Calculated properties

- rhombohedral iron(III) fluoride (R3̄c, no. 167): HSE03 theoretical electronic band gap 5.13 eV
- CdMg₄O₅ (cadmium magnesium oxide) (Cm, no. 8): HSE06@PBE theoretical Eg^dir 3.427 eV
- cobalt(II) selenide (P6₃/mmc, no. 194), pressurized to 3 GPa: SevenNet-0 (machine-learned potential) volume 14.2 Å³ per atom [expt.: CoSe (P63/mmc) at ambient pressure: volume = 15.12 Å³/atom (diffraction)]
- HfTiW2Mo2 (Imm2), +2% biaxial strain in the (001) plane, other dimensions held: DFT (PBEsol) mean density of states in a window of roughly ±0.2 eV centred on EF 0.503 states/eV per atom, strain energy per atom 18.84 meV per atom, mean in-plane stress σ∥ (positive = tensile) 8.968 GPa